Calculated properties

compound, symmetry, system, theory, result, experimental value
CuO, "P4₂/m, No. 84", -, HSE06, HSE06 bulk modulus 176 GPa; G_HSE06 48 GPa; Young's modulus calculated with HSE06 132 GPa, "CuO (C2/c): shear modulus = 47 GPa (polycrystal, measured elastic data extrapolated to full density), Young's modulus = 125 GPa (polycrystal, measured elastic data extrapolated to full density)"
CaMgCo2Cu2, Imm2, -, r²SCAN, enthalpy of formation 0.05 eV/atom, -
Ta2PtSn3, P-4m2, -, r²SCAN, crystal density 12.22 g/cc; E_hull (compound itself excluded from the hull) 408 meV/atom; cohesive energy 5.11 eV/atom; DOS at the Fermi level 0.79 per eV per atom, -
Fe4GeO8, R3m, -, r2SCAN+U, bulk elastic modulus 63 GPa, -
InGaS, "P2₁/c, No. 14", -, r2SCAN+rVV10, enthalpy of formation -0.50 eV/atom, -
Ti₂O₃, "Ia-3, No. 206", "double counting: following, bands: r2scan, kelvin: 600", "r2SCAN+DMFT at 600 K, paramagnetic", charge gap of the paramagnetic DMFT solution 0.0 eV; largest long-lived local moment along one axis in paramagnetic DMFT 0.82 μ_B; maximum instantaneous local moment along a single axis (DMFT) 1.33 μ_B, "Ti2O3 (corundum, R-3c): band gap = 0.2 eV (298 K)"
CuMoO₂, "R-3m, No. 166", -, r2SCANh, calculated energy gap 0.00 eV, -
(101) MoMnFe surface, "P4₁22, No. 91", -, r²SCAN, surface energy 2.41 J/m², -
(110) W₂Tc₂H₃ surface, "Pbam, No. 55", -, r²SCAN, surface energy 2.27 J/m², -
BaZn₂AsP, "Pnma, No. 62", -, r²SCAN, enthalpy of formation -0.85 eV/atom, -
CdMnSe₂, "Pna2₁, No. 33", -, HSE06, calculated smallest direct gap 2.48 eV, -
Ca₂PbTe₃, "P4/nmm, No. 129", -, "HSE06, with r2SCAN's spin-orbit correction", calculated cell absorber E_g 0.91 eV, -
CaSeO₄, "Pbcn, No. 60", -, r²SCAN, bulk elastic modulus 104 GPa, -
FeInTeO₆, "P-42₁m, No. 113", -, HSE06, calculated smallest direct gap 3.21 eV, -
La₃InO₆, "Cmc2₁, No. 36", -, r²SCAN, enthalpy of formation -3.22 eV/atom, -
Ti₂W₂PtC₃, "P6₃/mmc, No. 194", -, PBEsol, crystal density 12.63 g/cc; E_hull (compound itself excluded from the hull) 91 meV/atom; DOS at the Fermi level 0.53 per eV per atom, -
ZnBeSe₂, "I-42d, No. 122", -, r²SCAN, total magnetic moment per atom 0.00 μB per atom, -
Pb4S3F2, R-3m, -, r2SCAN+rVV10, atomic volume 23.8 A^3/atom, -
CeMnFeB6, C2/m, -, r²SCAN, maximum local magnetic moment 1.97 μ_B; net magnetization 0.00 T; absolute value of the spin polarization at E_F 0.00 %; ferromagnetic stabilization energy relative to the lowest competing magnetic order -86 meV per magnetic atom, -
Gd₃Nb₄O₃, "Cm, No. 8", -, r²SCAN, enthalpy of formation -1.78 eV/atom, -
Ti₈Si, "C2/c, No. 15", -, r²SCAN, maximum local magnetic moment 0.47 μ_B; net magnetization 0.00 T; absolute value of the spin polarization at E_F 0.00 %; ferromagnetic stabilization energy relative to the lowest competing magnetic order -5 meV per magnetic atom, -
Ca₃Fe₂Pd₂As₄, "C2/m, No. 12", -, r²SCAN, atomic volume 19.4 A^3/atom, -
(001) AgHg₂InSe₄ surface, "I-42m, No. 121", -, r2SCAN+rVV10, IP 5.52 eV, -
Na₆Mn₂AlO₃F₇, "P3m1, No. 156", -, r2SCAN+U, maximum local magnetic moment 4.00 μ_B; net magnetization 0.00 T; ferromagnetic stabilization energy relative to the lowest competing magnetic order -104 meV per magnetic atom, -
(10-10) BaSrRuNbO₆ surface, "P6₃/mmc, No. 194", -, r²SCAN, surface energy 1.39 J/m², -
ScMnSi, "P-62m, No. 189", "double counting: fixed, kelvin: 600", PBEsol+DMFT at 600 K with a fixed double counting, relative DMFT spectral weight of the magnetic ions at the poorer gap edge (taken as 0 for no gap or a gap set by a wide band) 0.00 %, -
LaV₂Cu₂, "R-3m, No. 166", -, r²SCAN, atomic volume 18.0 A^3/atom, -
hexagonal MnNiGe, "P6₃/mmc, No. 194", -, r²SCAN, E_hull (compound itself excluded from the hull) 39 meV/atom; DOS at the Fermi level 0.31 per eV per atom, -
LaMnAlO₄, "I4mm, No. 107", -, r2SCAN+U, atomic volume 11.8 A^3/atom, -
tP4-B₂CO, -, -, r²SCAN, enthalpy of formation -0.94 eV/atom, -
Ba2Mn2Fe7GaO16, P2, -, r2SCAN+U, enthalpy of formation -2.01 eV/atom, -
VCr2Cu, P4mm, -, r²SCAN, atomic volume 12.8 A^3/atom, -